Crystal & Symmetry & Case & Functional & Remark & Result & expt. \\
\hline
CdGe₃C₂ & P3m1 & pressure: 5 GPa & hybrid DFT (HSE06) & - & N(E) within ~0.2 eV of E_F 0.211 states/eV per atom & - \\
Fe₂Se₃ & R-3c & - & rSCAN & - & N(E) within ~0.2 eV of E_F 0.525 states/eV per atom & - \\
NaBaHgBi & F-43m & - & WC & - & electron band mass 0.16 m_0 & - \\
Ru₂AlGa & P4/mmm & - & PET-OMAD-S (machine-learned potential) & - & V/N 13.2 Å3/atom & - \\
Zr₃SiO & Cmcm & - & MACE-MPA-0 (machine-learned potential) & - & lowest zone-center optical phonon frequency (negative if imaginary) 103.1 cm-1 & - \\
Ca₃AlN₃ & P4/mmm & - & DFT (r2SCAN) & - & density ρ 2.770 g/cc; mean nearest-neighbour (NN) spacing 2.092 Å; a 3.547 Å; lattice parameter c 9.019 Å; ⟨d⟩ from the Al site to its 2 NNs 1.747 Å & Ca3AlN3 (monoclinic, P21/c): density 2.993 g/cm³ (single crystal, calculated from X-ray cell) \\
Na₂YScSeS₃ & Pm & - & r²SCAN+SOC & - & calculated energy gap 2.08 eV & - \\
Zn₄SeS₃ & P-43m & - & DFT (PBEsol) & - & ΔH_f -0.77 eV atom⁻¹ & - \\
Sr4AsBiO & I4mm & on the lattice of Sr4PBiO & DFT (r2SCAN) & - & total (electronic + ionic) dielectric constant 18.6 & - \\
hexagonal GaP & - & - & PET-OMAD-S (machine-learned potential) & - & Voigt–Reuss–Hill shear modulus 44.40 GPa; Young's modulus (Voigt–Reuss–Hill average) 111.8 GPa; energy relative to zinc blende 6.24 meV per atom; ν_H 0.259; theoretical Vickers hardness (H_v, empirical model) 6.704 GPa; speed of sound (longitudinal, polycrystalline) 5.726 km s⁻¹ & GaP (F-43m): shear modulus 56 GPa (polycrystal, 298 K), Young's modulus 140 GPa, Poisson's ratio 0.244 (isotropic average of measured elastic constants), longitudinal speed of sound 6.32 km/s (298 K); GaP (zincblende, F-43m): Knoop hardness 964 kgf/mm² \\
MoRu₃ & Pmmn & - & r²SCAN+D3(BJ)-ATM & - & calculated energy gap 0.00 eV & - \\
B₂NP & P-4m2 & biaxial ε_∥ = +3%, (110) plane & GFN1-xTB (tight binding) & - & strain energy 23.14 meV per atom; mean in-plane stress σ_∥ (positive = tensile) 13.54 GPa & - \\
LiTlCl₂ & Cmcm & - & hybrid DFT (HSE06) & - & V/N 26.4 Å3/atom & - \\
Rb₂Li₂MgZnSe₄ & C222 & - & DFT (r2SCAN) & - & maximum phonon frequency at Γ (simulation cell) 423.7 cm-1; excess enthalpy over a mechanical mixture of I-4m2 RbLiZnSe₂ and I-4m2 RbLiMgSe₂ 3.183 meV per atom & - \\
K₂SeI₄ & I4/mmm & - & WC & - & directionally averaged hole effective mass (harmonic mean) 2.931 m_0 & - \\
Ta2AlCo5 & C222 & -1.2% uniaxial strain along [100] & DFT (LDA) & - & net spin moment 0.20 Bohr magnetons per atom & - \\
Zr3ZnN & Pm-3m & - & DFT (r2SCAN) & - & N(E) within ~0.2 eV of E_F 0.468 states/eV per atom; directionally averaged bare plasma frequency 3.564 eV; mean ρ_0 × λ over crystal directions 17.34 10⁻¹⁶ Ω m² & - \\
ZrNi₄Ag & F-43m & - & r²SCAN+SOC & - & V/N 13.0 Å3/atom & - \\
Ba₂IrBiO₆ & P-1 & - & DFT (LDA) & doubtful: it includes the strain energy of another functional's geometry & ΔH_f -2.22 eV atom⁻¹ & - \\
Li₃N & Pm-3m & uniaxial strain ∥ [001]: +1% & BEEF-vdW & - & strain energy 0.374 meV per atom; uniaxial stress (tension positive) 1.127 GPa & - \\
Ti₂VMoN₂ & Imm2 & uniaxial strain ∥ [001]: -3% & DFT (r2SCAN) & - & V/N 11.7 Å3/atom & - \\
Ca₃PF₃ & P2₁/m & - & r²SCAN+D3(BJ)-ATM & - & electron band mass 0.62 m_0 & - \\
Cl₃F & Cmc2₁ & pressure: 6 GPa & DSH & - & calculated energy gap 5.07 eV & - \\
HfTiGaC & P-3m1 & - & DFT (PBEsol) & - & resistivity ρ at 300 K 16.8 micro-ohm cm & - \\
MoAl & P6₃/mmc & in the unit cell of TaAl & DFT (LDA) & - & N(E) within ~0.2 eV of E_F 0.735 states/eV per atom; average Fermi velocity 5.234 10⁵ m/s & - \\
Cs2HfBr5I & I4mm & -2% uniaxial strain along [110] & DFT (r2SCAN) & - & V/N 38.3 Å3/atom & - \\
Sc2CuGa3 & P3m1 & on the lattice of Sc2AuGa3 & DFT (r2SCAN) & - & resistivity ρ at 300 K 25.2 micro-ohm cm & - \\
Au₂Ag₂In & C2/m & - & SevenNet-l3i5 (machine-learned potential) & - & Voigt–Reuss–Hill shear modulus 8.01 GPa; Young's modulus (Voigt–Reuss–Hill average) 23.40 GPa; ν_H 0.460; speed of sound (longitudinal, polycrystalline) 2.904 km s⁻¹; polycrystalline transverse sound velocity 0.793 km s⁻¹; Debye characteristic temperature from elastic data 101.2 K & - \\
Pd₃HgO₆ & Cmmm & in the unit cell of Pd₃ZnO₆ & HISS & - & calculated energy gap 1.97 eV & - \\
InGa₃PSb₃ & P3m1 & uniaxial strain ∥ [0001]: +1% & HSE12+SOC & - & calculated energy gap 0.26 eV & - \\
TaMo₂S₅Se & P3m1 & - & DFT (LDA) & - & N(E) within ~0.2 eV of E_F 0.268 states/eV per atom & - \\
HgBiOTe & Cmme & at 1.5 GPa & DFT (PBEsol) & - & N(E) within ~0.2 eV of E_F 0.583 states/eV per atom & - \\